DFT results

NbHfYO₆ [P1̄, triclinic]
functional: DFT-HSE06
theoretical band gap: 5.10 eV

Pt₃Zr₅B [P6₃/mcm, hexagonal]
functional: DFT-r2SCAN
net moment: 0.00 μB/atom

Tl2SnS3 [Cmcm]
functional: DFT-r2SCAN
net moment: 0.00 μB/atom

LaTe₂ (lanthanum ditelluride) [Pnma, orthorhombic]
functional: DFT-PBE
net moment: 0.00 μB/atom

double perovskite TaScBa₂O₆
functional: DFT-r2SCAN
energy of formation: -3.50 eV/atom

Al₄Ga₂ZnTi₃ [Cmmm, orthorhombic]
functional: DFT-r2SCAN
energy above competing phases: 5 meV/atom
states at Fermi level: 0.42 per eV per atom

FeMn₂LiO₄ [I4̄2m, tetragonal]
functional: DFT-r2SCAN
net moment: 0.62 μB/atom

PbHgSr [P3m1, trigonal]
functional: DFT-r2SCAN
volume: 31.4 Å³/atom

TlCuFeSe2 [I-4m2]
functional: DFT-r2SCAN
volume: 22.2 Å³/atom

ordered Hf₀.₅Ti₀.₅N [R3̄m, rhombohedral]
functional: DFT-r2SCAN
density: 9.95 g/cm³
cohesive energy: 7.05 eV/atom
states at Fermi level: 0.39 per eV per atom

Os₃W₇B₂C₆ [P3m1, trigonal]
functional: DFT-r2SCAN
density: 16.51 g/cm³
energy above competing phases: 56 meV/atom
cohesive energy: 7.81 eV/atom
states at Fermi level: 0.25 per eV per atom

RhNaH₄ [Cmcm, orthorhombic]
functional: DFT-r2SCAN
density: 4.01 g/cm³
energy above competing phases: 41 meV/atom
cohesive energy: 2.88 eV/atom

wurtzite ZnS [P63mc]
functional: DFT-PBE
density: 4.01 g/cm³
energy above competing phases: -540 meV/atom
cohesive energy: 2.90 eV/atom
observed: density = 4.09 g/cm³ (wurtzite 2H, X-ray density); ZnS (phase not stated): cohesive energy = 3.18 eV per atom (printed per chemical bond, four bonds per atom pair)

PtCd₂O₄ [Pbam, orthorhombic]
functional: an optimally tuned hybrid with spin-orbit coupling
theoretical band gap: 2.06 eV

OsNa₂SbO₆ [P2₁/c, monoclinic]
functional: DFT-r2SCAN
energy of formation: -1.57 eV/atom

MnLaSr₈ [P3̄m1, trigonal]
functional: DFT-r2SCAN
net moment: 0.07 μB/atom

URu2Si2 [I4/mmm]
functional: DFT-r2SCAN
largest atomic moment: 2.26 μB
magnetisation: 0.33 T
size of the spin polarisation at Fermi level: 3 %
lead of parallel spins over the best other order: 0.0 meV per magnetic atom
observed: ordered moment = 0.03 μB (for U, low temperature ordered moment)

Cr₅O₈ [P1̄, triclinic]
functional: DFT-r2SCAN
energy of formation: -2.36 eV/atom

Cr₃CsO₈ [P3̄m1, trigonal]
functional: PET-OMat, harmonic, on a structure that the potential relaxed and DFT didn't
lowest optical phonon at Γ (negative if imaginary) by a learned potential: -98 cm⁻¹
highest phonon at Γ without the LO shift by a learned potential: 988 cm⁻¹
lowest phonon among the waves that double the cell (negative if imaginary) by a learned potential: -98 cm⁻¹
most imaginary phonon (negative, or 0 if there is none) by a learned potential: -98 cm⁻¹
top of the phonon spectrum by a learned potential: 1007 cm⁻¹

LuBaRbF₆ [P6̄, hexagonal]
functional: DFT-r2SCAN
energy of formation: -3.99 eV/atom

NiK₂P₂ [Cmcm, orthorhombic]
functional: DFT-r2SCAN
volume: 23.0 Å³/atom
observed: volume = 24.76 Å³/atom (diffraction)

cubic perovskite RbHgF3 [Pm-3m]
functional: DFT-r2SCAN
bulk modulus: 60 GPa

NaCaFeF6 [P312]
functional: r²SCAN+U
volume: 13.6 Å³/atom

C₄N₄Te₄ [C2/m, monoclinic]
functional: HSE06+D3
theoretical least direct gap: 1.65 eV
density: 4.69 g/cm³
energy above competing phases: 637 meV/atom